Computed values

crystal	symmetry	system	functional	computed minimum direct band gap [eV]	experiment
magnesium zinc oxide Mg3ZnO4	P3m1	-	HSE06 hybrid DFT	3.733	-
Li2NbBiO6	R-3	-	MS2	1.970	-
S1 Te3 Zn4	Cm	-	HSE06@PBE	1.466	-
cadmium mercury zinc sulfide CdHgZn2S4	Cm	-3% biaxial strain in the (100) plane	HSE06@PBE	1.795	-
Rb3Ta2NbO9	P-3m1	-	GGA-PBE	1.989	-
gold bismuth scandium oxide Au2BiScO4	P-3m1	-	GGA-PBEsol	1.737	-
indium aluminum phosphide InAlP2	P-4m2	-	GGA-PBE	1.574	Al0.5In0.5P (alloy, F-43m): smallest direct gap 2.69 eV (film, 5 K)
magnesium telluride (MgTe)	P63/mmc	at 8 GPa	PBE+D3(BJ)	0.707	MgTe (zincblende, F-43m) at ambient pressure: band gap 3.4 eV (direct, low temperature)